DFT results

When ScAlPAs (Cm) is calculated with GGA-PBEsol, the static dielectric constant κ is 12.9. We ran GGA-PBEsol on Mg2GeZn2O5 (R3m) (remark: doubtful) and found that its mean clamped-ion dielectric constant is 5.432 and its directionally averaged long-wavelength refractive index is 2.331. We ran r2SCANh on K2GaF5 (P4/mmm) (on the lattice of K2AlF5) and found that its theoretical E_gap is 8.09 eV. We ran GGA-PBEsol on Y2ScAl6 (P6/mmm) (remark: without LO-TO splitting) and found that its highest optical phonon frequency at Γ is 405 cm-1. We ran DFT-LDA on Cu2GaBSe4 (I-4) and found that its ΔE_f is -0.29 eV atom⁻¹. We ran DFT-LDA on PdV (Pm-3m) and found that its D(E) averaged from about 0.2 eV below to about 0.2 eV above E_F is 1.780 states/eV per atom and its largest on-site spin moment is 1.302 Bohr magnetons. We ran GGA-PBEsol on Ta3Ti5 (P4/mmm) (remark: doubtful: it relaxed to a cell whose proportions differ from the given one's by over 8%; without LO-TO splitting) and found that its highest optical phonon frequency at Γ is 226 cm-1. We ran r2SCAN+rVV10 on Mg2CdZn3S6 (P3m1) (remark: doubtful: it includes the strain energy of another functional's geometry) and found that its ΔE_f is -1.06 eV atom⁻¹. When WNi3Zn2 (P4/mmm) is calculated with PET-OMat-S (machine-learned potential), the atomic volume is 12.5 A^3/atom. When SeO2 (P42/mbc) (-1% biaxial strain in the (001) plane) is calculated with HSE06+D3(BJ), the minimum optical phonon frequency ω_min at the Γ point (imaginary modes negative) is 45.24 cm-1. When Sn3Si2Ge4C3 (Cm) is calculated with HSE, the D(E) averaged from about 0.4 eV below to about 0.4 eV above E_F is 0.025 states/eV per atom and the mixing energy relative to SnGe2C and SnSi2C in the R3m structure is -35.58 meV per atom. We ran r²SCAN on B1 titanium monocarbide and found that its atomic volume is 10.1 A^3/atom. When it is measured, the volume is 10.13 Å³/atom (diffraction).